Calculated properties

In5GaN6 (P31m) by DFT-PBEsol -> G_H 59.90 GPa, isotropic Young's modulus in the Voigt–Reuss–Hill (VRH) scheme 157.6 GPa, C11 229.4 GPa, C12 110.0 GPa, C13 90.92 GPa, C33 242.3 GPa
tetragonal Zn2SSe (P-4m2, #115) by Stillinger-Weber (force field) -> G_H 29.44 GPa, isotropic Young's modulus in the Voigt–Reuss–Hill (VRH) scheme 78.49 GPa, C11 120.8 GPa, C12 52.38 GPa, C13 62.21 GPa, C33 110.6 GPa
diamond cubic Si by r²SCAN+rVV10 -> G_H 68.42 GPa, isotropic Young's modulus in the Voigt–Reuss–Hill (VRH) scheme 166.9 GPa, C11 169.1 GPa, C12 64.06 GPa, C44 81.66 GPa [experimental value: shear modulus = 66.5 GPa, Young's modulus = 160 GPa (roughly), C11 = 165.7 GPa (cubic, single crystal), C12 = 63.9 GPa (diamond cubic, single crystal, 300 K, picosecond acoustics phonon imaging), C44 = 79.6 GPa (diamond, single crystal, pure)]
trigonal CdZnTe2 (P3m1, #156) by DFT-PBEsol -> G_H 17.50 GPa, isotropic Young's modulus in the Voigt–Reuss–Hill (VRH) scheme 46.43 GPa, C11 67.42 GPa, C12 33.87 GPa, C13 28.30 GPa
zinc-blende GaP (F-43m, #216) by GFN1-xTB (tight binding) -> G_H 39.31 GPa, isotropic Young's modulus in the Voigt–Reuss–Hill (VRH) scheme 99.03 GPa, C11 105.5 GPa, C12 50.31 GPa, C44 49.80 GPa, Hill-averaged Poisson ratio 0.260 [experimental value: shear modulus = 55.3 GPa (isotropic average of measured elastic constants), Young's modulus = 139 GPa (polycrystal, 298 K), C11 = 142 GPa (293 K), C12 = 62.5 GPa (cubic, single crystal), C44 = 70.47 GPa (single crystal, 300 K), Poisson's ratio = 0.305 (298 K)]
orthorhombic GeScBiTe4 (Cmme, #67) by DFT-PBEsol -> G_H 25.23 GPa, isotropic Young's modulus in the Voigt–Reuss–Hill (VRH) scheme 64.23 GPa, highest Γ-point phonon frequency of the simulation cell 222.8 cm^-1, E − E(I-4m2 ordering) -6.989 meV per atom, Hill-averaged Poisson ratio 0.273, aggregate compressional wave velocity V_P 3.526 km/s
tetragonal CuCo2Ni (I4/mmm, #139) by EAM (force field) -> G_H 68.71 GPa, isotropic Young's modulus in the Voigt–Reuss–Hill (VRH) scheme 181.4 GPa, C11 217.8 GPa, C12 146.1 GPa, C13 143.4 GPa, C33 214.2 GPa
zinc-blende CdSe (F-43m, #216) by Stillinger-Weber (force field) -> G_H 31.25 GPa, isotropic Young's modulus in the Voigt–Reuss–Hill (VRH) scheme 78.49 GPa, C11 87.51 GPa, C12 36.53 GPa, C44 35.82 GPa, Hill-averaged Poisson ratio 0.256 [experimental value: CdSe (F-43m): Young's modulus = 53 GPa (film, on GaSb (211)B substrate, nanoindentation); CdSe (P63mc): shear modulus = 15.29 GPa (polycrystal, 295 K, from pulse-echo speeds of sound), Poisson's ratio = 0.37]
trigonal Al3PBiSb (P3m1, #156) by PET-OMat-S (machine-learned potential) -> G_H 28.16 GPa, isotropic Young's modulus in the Voigt–Reuss–Hill (VRH) scheme 71.45 GPa, C11 91.28 GPa, C12 32.61 GPa, C13 27.14 GPa, C33 107.1 GPa
tetragonal HfSi5N8 (I-4, #82) by PET-MAD-S 1.6 (machine-learned potential) -> G_H 93.20 GPa, isotropic Young's modulus in the Voigt–Reuss–Hill (VRH) scheme 247.5 GPa, C11 310.5 GPa, C12 246.2 GPa, C13 189.9 GPa, C33 296.0 GPa
rhombohedral LaGa5Al2O12 (R3, #146) by MACE-MPA-0 (machine-learned potential) -> G_H 73.28 GPa, isotropic Young's modulus in the Voigt–Reuss–Hill (VRH) scheme 194.0 GPa, C11 324.1 GPa, C12 158.7 GPa, C13 102.2 GPa, C33 291.6 GPa
SnSi5 (I-4m2) by GFN1-xTB (tight binding) -> G_H 36.90 GPa, isotropic Young's modulus in the Voigt–Reuss–Hill (VRH) scheme 96.13 GPa, C11 138.2 GPa, C12 40.33 GPa, C13 63.12 GPa, C33 121.4 GPa
rhombohedral MnZrO3 (R3c, #161) by rigid-ion Morse (force field) -> G_H 93.07 GPa, isotropic Young's modulus in the Voigt–Reuss–Hill (VRH) scheme 237.5 GPa, Hill-averaged Poisson ratio 0.276, aggregate compressional wave velocity V_P 7.591 km/s, aggregate shear-wave velocity V_S 4.223 km/s, Debye temperature Θ_D from the average sound velocity 605.6 K
trigonal ZrS2 (P-3m1, #164) by PBE+D3(BJ) -> G_H 28.05 GPa, isotropic Young's modulus in the Voigt–Reuss–Hill (VRH) scheme 68.14 GPa, C11 137.3 GPa, C12 26.81 GPa, C13 9.12 GPa
trigonal Ge3Hf2SnO9 (P3m1, #156) by MACE-MPA-0 (machine-learned potential) -> G_H 43.18 GPa, isotropic Young's modulus in the Voigt–Reuss–Hill (VRH) scheme 114.3 GPa, C11 215.7 GPa, C12 110.2 GPa, C13 63.87 GPa, C33 124.1 GPa
hexagonal InAuTe (P63/mmc, #194) by DFT-PBEsol -> G_H 10.27 GPa, isotropic Young's modulus in the Voigt–Reuss–Hill (VRH) scheme 28.32 GPa, Hill-averaged Poisson ratio 0.379, aggregate compressional wave velocity V_P 2.398 km/s, aggregate shear-wave velocity V_S 1.060 km/s, Debye temperature Θ_D from the average sound velocity 119.3 K
wurtzite ZnSe by MACE-MPA-0+D3(BJ) (machine-learned potential) -> G_H 26.15 GPa, isotropic Young's modulus in the Voigt–Reuss–Hill (VRH) scheme 69.37 GPa, C11 101.3 GPa, C12 54.54 GPa, C13 40.04 GPa, C33 128.3 GPa [experimental value: ZnSe (F-43m): shear modulus = 29.1 GPa; ZnSe (zincblende, F-43m): Young's modulus = 67 GPa]
GaBP2 (P-4m2) by DFT-PBE -> G_H 81.99 GPa, isotropic Young's modulus in the Voigt–Reuss–Hill (VRH) scheme 196.5 GPa, C11 222.1 GPa, C12 30.31 GPa, C13 64.62 GPa
In2AlSb3 (I-4m2) by DFT-PBEsol -> G_H 23.58 GPa, isotropic Young's modulus in the Voigt–Reuss–Hill (VRH) scheme 60.54 GPa, C11 82.77 GPa, C12 21.73 GPa, C13 35.85 GPa
CdHgSe2 (P-4m2) by PET-MAD-S 1.6 (machine-learned potential) -> G_H 13.71 GPa, isotropic Young's modulus in the Voigt–Reuss–Hill (VRH) scheme 37.48 GPa, C11 69.68 GPa, C12 29.65 GPa, C13 41.98 GPa, C33 56.44 GPa
tetragonal W2MoV3Si3 (I4mm, #107) by PET-MAD-S 1.6 (machine-learned potential) -> G_H 100.1 GPa, isotropic Young's modulus in the Voigt–Reuss–Hill (VRH) scheme 257.2 GPa, C11 328.0 GPa, C12 116.6 GPa, C13 136.1 GPa, C33 367.9 GPa
SrTiO3 (R3m) by rigid-ion Morse (force field) (remark: doubtful: the cell is unstable against strain in DFT) -> G_H 96.54 GPa, isotropic Young's modulus in the Voigt–Reuss–Hill (VRH) scheme 243.3 GPa, C11 255.2 GPa, C12 125.9 GPa, C44 126.4 GPa, Hill-averaged Poisson ratio 0.260 [experimental value: SrTiO3 (Pm-3m): Young's modulus = 285 GPa; SrTiO3 (perovskite, cubic, Pm-3m): shear modulus = 116.78 GPa (298 K, Hill average of single-crystal constants, ultrasonic pulse), Poisson's ratio = 0.226 (298 K, Hill average of single-crystal constants, ultrasonic pulse)]
InGa2PAs2 (P3m1) by DFT-PBE -> G_H 35.03 GPa, isotropic Young's modulus in the Voigt–Reuss–Hill (VRH) scheme 87.70 GPa, C11 108.5 GPa, C12 34.97 GPa, C13 29.29 GPa, C33 126.4 GPa
hexagonal Th5Sn3 (P63/mcm, #193) by PET-OMat-S (machine-learned potential) -> G_H 31.60 GPa, isotropic Young's modulus in the Voigt–Reuss–Hill (VRH) scheme 82.30 GPa, C11 122.3 GPa, C12 74.22 GPa, C13 28.52 GPa, C33 123.4 GPa
MgY4ScRu2 (R-3m) by PET-OMat-S (machine-learned potential) -> G_H 11.41 GPa, isotropic Young's modulus in the Voigt–Reuss–Hill (VRH) scheme 32.44 GPa, C11 83.57 GPa, C12 61.14 GPa, C13 61.15 GPa, C33 85.85 GPa
NaNbS2 (P63/mmc), on the lattice of NaNbSe2 by PET-OMat-S (machine-learned potential) -> G_H 28.91 GPa, isotropic Young's modulus in the Voigt–Reuss–Hill (VRH) scheme 70.11 GPa, C11 105.7 GPa, C12 34.04 GPa, C13 5.26 GPa, C33 77.26 GPa
monoclinic Ga3Al3N4As2 (Cm, #8) by PET-OMat-S (machine-learned potential) -> G_H 57.30 GPa, isotropic Young's modulus in the Voigt–Reuss–Hill (VRH) scheme 147.4 GPa
tetragonal IrPtNiAl3 (P4mm, #99) by MACE-MPA-0 (machine-learned potential) -> G_H 57.33 GPa, isotropic Young's modulus in the Voigt–Reuss–Hill (VRH) scheme 157.5 GPa, C11 259.7 GPa, C12 169.7 GPa, C13 196.1 GPa, C33 224.1 GPa
tetragonal Fe2PtPd (I4/mmm, #139) by PET-OMat-S (machine-learned potential) -> G_H 126.3 GPa, isotropic Young's modulus in the Voigt–Reuss–Hill (VRH) scheme 228.5 GPa, C11 176.3 GPa, C12 17.78 GPa, C13 7.76 GPa, C33 158.2 GPa
tetragonal Pb2CGe (P-4m2, #115) by SevenNet-l3i5 (machine-learned potential) -> G_H 13.67 GPa, isotropic Young's modulus in the Voigt–Reuss–Hill (VRH) scheme 37.36 GPa, C11 63.97 GPa, C12 36.02 GPa, C13 38.15 GPa, C33 66.05 GPa
InGaPAs (Pmm2) by DFT-PBEsol -> G_H 36.44 GPa, isotropic Young's modulus in the Voigt–Reuss–Hill (VRH) scheme 92.66 GPa
tetragonal AuAgMg2 (P4/mmm, #123) by MACE-MPA-0 (machine-learned potential) -> G_H 25.45 GPa, isotropic Young's modulus in the Voigt–Reuss–Hill (VRH) scheme 67.62 GPa, Hill-averaged Poisson ratio 0.328, aggregate compressional wave velocity V_P 3.512 km/s, aggregate shear-wave velocity V_S 1.775 km/s, Debye temperature Θ_D from the average sound velocity 225.4 K